Computed values

In3AlP4 (P-43m) / DFT-r2SCAN / atomic volume 24.3 A^3/atom
Nb5Ge3H (I4/mcm), non-spin-polarized / DFT-r2SCAN / atomic volume 15.1 A^3/atom
ZrNiH (Cmcm) / DFT-r2SCAN / atomic volume 11.4 A^3/atom [expt.: volume 11.76 Å³/atom (diffraction)]
ScMg2Al intermetallic (F-43m) / DFT-r2SCAN / atomic volume 20.3 A^3/atom
YNi3Si3 (yttrium nickel silicide) (I4/mmm) / DFT-r2SCAN / atomic volume 13.6 A^3/atom
Mn2NiPtSb2 (R3m) / DFT-r2SCAN / atomic volume 18.5 A^3/atom
MnCoAl2 (P4/mmm) / DFT-r2SCAN / atomic volume 12.4 A^3/atom
AgGaSeS (Cc) / DFT-r2SCAN / atomic volume 23.1 A^3/atom
HgCd2Te2S (Cmc21) / r2SCAN+rVV10 / atomic volume 31.2 A^3/atom
monoclinic In2Ge2O7 / DFT-r2SCAN / atomic volume 13.0 A^3/atom [expt.: volume 12.73 Å³/atom (300 K, diffraction)]
V5Te4 (vanadium telluride) (C2/m) / DFT-r2SCAN / atomic volume 22.4 A^3/atom
V2Ru3In intermetallic (P-3m1) / DFT-r2SCAN / atomic volume 14.4 A^3/atom